1. NbSiC₂ (Pm): r2SCAN volume 12.0 Å³/atom
2. elpasolite BiNaCs₂Br₆: B3LYP calculated band gap 4.31 eV
3. ZnCa₂O₃ (Immm): PBE energy of formation -2.37 eV/atom
4. MnFe3Ni4 (I4/mmm): PBE volume 11.5 Å³/atom
5. mohite (SnCu₂S₃), -1% (001) biaxial strain: PBE longest distance from Sn to its first shell of neighbours 2.545 Å, strain normal to the (001) plane 0.743 %
6. MoSSe, sheet: HSE06@PBE calculated band gap 2.00 eV
7. CeCsO₂ (P4/mmm), +2% axial strain in the [001] direction: PET-OMat-S (machine-learned potential) volume 24.0 Å³/atom
8. InLiO₂ (P4/nmm): PBE (remark: doubtful: it includes the strain energy of another functional's geometry) energy of formation -1.59 eV/atom
9. PtCoTi₂Si₂ (P2₁/m), uniaxial strain ∥ [100]: +3.6%, transverse dimensions constant: PBEsol mean distance to the nearest neighbour 2.406 Å, shortest distance from Si to its first shell of neighbours 2.252 Å, longest distance from Si to its first shell of neighbours 2.756 Å
10. NbZr3O8 (P-4m2), at 3 GPa: SevenNet-0 (machine-learned potential) volume 11.4 Å³/atom
11. NiAl₂ (Fm3̄m), lattice parameters set to Al₂Cu values: PBEsol net moment 0.00 μB/atom
12. rock-salt RbF (Fm-3m): AM05 mean electron mass 0.49 m_e
13. HInO₂ (Pmn2₁), -3.6% biaxial strain parallel to (001), zero out-of-plane strain: PBE0@PBE calculated band gap 4.41 eV; vs experiment: HInO2 (Pmn21): optical gap 3.7 eV (at an unstated temperature, by diffuse reflectance, on a powder)
14. ZnSnO₂ (P4mm): r²SCAN+D3(BJ) mean electron mass 0.53 m_e
15. PtCo₅Fe₄ (Cmmm), +0.5% axial strain in the [001] direction: EAM (force field) energy relative to the unstrained cell 0.157 meV/atom, uniaxial stress, positive in tension 0.877 GPa
16. ScZn2Ge2 (I4/mmm): r2SCAN density 6.084 g/cm³, mean distance to the nearest neighbour 2.613 Å, lattice constant a 3.898 Å, lattice constant c 11.53 Å, mean distance from the Sc site to its 16 nearest neighbours 3.250 Å
17. Zn₂ScAu (Fm3̄m): PET-MAD-S 1.6 (machine-learned potential) energy of formation -0.49 eV/atom
18. Nb₃Ta₂As₅ (C2/m), at a pressure of 9 GPa: r2SCAN density of states within about 0.2 eV of the Fermi level 0.529 states/eV per atom
19. VFeNaO₄ (Cmcm): r2SCAN largest spin moment on one atom 3.630 μB
20. CdHgAsCl (P3m1): optB88-vdW energy of formation -0.34 eV/atom
21. Ga₄InAlP₄As₂ (Cm), +2% (100) biaxial strain: PBE+D4 mean electron mass 0.08 m_e
22. Pb₂ScPS₆ (Fm3̄m): PET-MAD-S 1.6 (machine-learned potential) volume 21.2 Å³/atom
23. PbAg₂O₂ (C2/c), +3% biaxial strain parallel to (001), zero out-of-plane strain: vdW-DF-cx energy relative to the unstrained cell 10.50 meV/atom, mean in-plane stress, positive in tension 3.051 GPa
24. Ti₂PbCaO₆ (P4/mmm): PBEsol volume 11.7 Å³/atom